We ran DFT-PBE on lautite (CuAsS) (+1% isotropic strain within the (010) plane) and found that its calculated band gap is 0.00 eV. We ran r²SCAN+rVV10 on ordered W₀.₅Mo₀.₅S₂ (No. 12) (at p = 1.5 GPa) and found that its hole effective mass mh* harmonically averaged over directions is 0.604 mₑ. We ran DFT (LDA) on Y₂InGaO₆ (No. 187) and found that its calculated band gap is 2.26 eV. We ran DFT (LDA) on ordered NiSi₀.₂₅Ge₀.₇₅ (No. 11) (+1.6% isotropic strain within the (010) plane) and found that its calculated band gap is 0.00 eV. When MgCd₂Zn₂S₅ (No. 160) (at p = 6 GPa) is calculated with DFT-PBE, the ΔV/V is -8.218 %. When wurtzite GaN (+2.4% isotropic strain within the (112̄0) plane) is calculated with Stillinger-Weber (force field), the ΔE vs. the undeformed cell is 15.71 meV atom⁻¹ and the mean in-plane normal stress in the tension-positive convention is 9.013 GPa. When K₂SrH₂Br₂ (No. 123) is calculated with PBE+D3, the hole effective mass mh* harmonically averaged over directions is 1.162 mₑ. We ran DFT-PBE on ZrTiO4 (Cmmm) (-2% biaxial strain in the (001) plane) and found that its hole effective mass mh* harmonically averaged over directions is 1.939 mₑ, its ΔE vs. the undeformed cell is 10.65 meV atom⁻¹ and its mean in-plane normal stress in the tension-positive convention is -7.052 GPa. When HfZrVN₃ (No. 107) is calculated with DFT-PBEsol, the volume is 10.8 Å3/atom. When Hf3TiS8 (P2/m) (+0.75% biaxial strain in the (001) plane) is calculated with PBE+D3(BJ) (remark: doubtful), the CBM effective mass is 0.62 mₑ. When ReMoO₆ (No. 123) (uniaxially strained by +2% along [100], zero transverse strain) is calculated with DFT-PBEsol, the mean nearest-neighbour distance is 1.879 angstrom, the shortest bond length from Mo to its first coordination sphere is 1.882 angstrom and the first-shell Mo bond distance (max.) is 1.923 angstrom. When Hf₂V₂Pd₄Si₇ (No. 139) is calculated with DFT-PBE, the largest single-site spin moment (m_max) is 0.280 μ_B. We ran PET-OMat-S (machine-learned potential) on Pt₃CoNi₈ (No. 47) (remark: without LO-TO splitting) and found that its highest phonon wavenumber at q = 0 (without LO–TO splitting) is 250 cm⁻¹. When NbW₆ (No. 69) (ε_[001] = +0.5%, uniaxial) is calculated with PET-OMat-S (machine-learned potential), the volume is 16.5 Å3/atom. We ran vdW-DF on BiFeO3 (P4mm) (+0.8% biaxial strain in the (001) plane) and found that its largest single-site spin moment (m_max) is 3.716 μ_B. Experiment gives BiFeO3 (R3c) an ordered moment of 3.9 μB (for Fe, give or take 0.2, including the spin that spreads onto neighbouring oxygen, at 5 K, by inelastic neutron scattering, on a single crystal). When GeSSe (No. 24) is calculated with DFT (LDA) (remark: doubtful: it relaxed to a cell whose proportions differ from the given one's by over 8%), the hole effective mass mh* harmonically averaged over directions is 0.416 mₑ, the arithmetic mean of the Voigt and Reuss shear moduli is 16.34 GPa, the aggregate Young's modulus Y (VRH) is 40.59 GPa, the polycrystalline Poisson's ratio ν (Hill average) is 0.242 and the isotropic aggregate VP is 3.337 km/s. When orthorhombic tridymite (SiO₂) (No. 20) (uniaxially strained by +3% along [010], zero transverse strain) is calculated with GLLB-SC (remark: doubtful), the hole effective mass mh* harmonically averaged over directions is 4.577 mₑ. When SnZn3O4 (P3m1) is calculated with MACE-MPA-0 (machine-learned potential), the volume is 13.8 Å3/atom. When HfTiO4 (P-4m2) is calculated with DFT-PBEsol, the calculated direct band gap is 2.377 eV. When LaScSi₂O₇ (No. 5) is calculated with DFT-PBEsol, the calculated direct band gap is 4.930 eV. When PdPtTe2 (Pmmm) (+1.5% uniaxial strain along [001]) is calculated with PET-OMat-S (machine-learned potential), the ΔE vs. the undeformed cell is 1.200 meV atom⁻¹ and the σ (uniaxial, tension positive) is 0.934 GPa. We ran optB88-vdW on NbP (No. 187) and found that its volume is 16.3 Å3/atom. When Sr₃SnTi₂O₉ (No. 65) (+0.8% isotropic strain within the (001) plane) is calculated with DFT-PBEsol, the unit-cell parameter a is 5.628 angstrom, the b-axis lattice constant is 16.90 angstrom, the lattice constant c is 3.944 angstrom, the D_calc is 5.501 g/cm³, the mean nearest-neighbour distance is 2.107 angstrom and the shortest bond length from Ti to its first coordination sphere is 1.940 angstrom. When AgMnMoO4 (Imma) is calculated with PBE+U, the net magnetization is 0.86 μB/atom. When w-AlN (+1.5% biaxial strain in (0001), no Poisson relaxation) is calculated with PBE+D4, the ΔE vs. the undeformed cell is 7.256 meV atom⁻¹ and the mean in-plane normal stress in the tension-positive convention is 7.232 GPa. We ran DFT-PBEsol on Ba₃Sr₃Mn₂N₆ (No. 174) and found that its unit-cell parameter a is 7.912 angstrom, its lattice constant c is 5.318 angstrom, its D_calc is 5.004 g/cm³, its mean nearest-neighbour distance is 2.135 angstrom, its shortest bond length from Mn to its first coordination sphere is 1.702 angstrom and its first-shell Mn bond distance (max.) is 1.717 angstrom. We ran DFT-PBEsol on Fe₆CoPt₅ (No. 123) and found that its net magnetization is 1.67 μB/atom. When a two-dimensional (2D) nanosheet of CoPd₅Br₂ (with the lattice vectors of CoPd₅I₂) is calculated with DFT-PBE, the calculated band gap is 0.00 eV. When Ti₄Ga₂CN (No. 164) is calculated with SevenNet-0 (machine-learned potential), the arithmetic mean of the Voigt and Reuss shear moduli is 62.40 GPa, the aggregate Young's modulus Y (VRH) is 164.4 GPa, the C11 is 238.6 GPa, the C12 is 110.0 GPa, the C13 is 105.7 GPa and the C33 is 230.2 GPa. When GeSb₂Te₄ (No. 166) (+0.5% isotropic strain within the (101̄0) plane) is calculated with DFT-PBEsol (remark: doubtful), the mean density of states in a window of roughly ±0.2 eV centred on EF is 0.325 states/eV per atom. When a sheet of SnPt2Te6 is calculated with DFT-PBEsol, the calculated direct band gap is 0.659 eV. When Co₇GeSi (No. 156) is calculated with PET-OMat-S (machine-learned potential), the volume is 11.1 Å3/atom.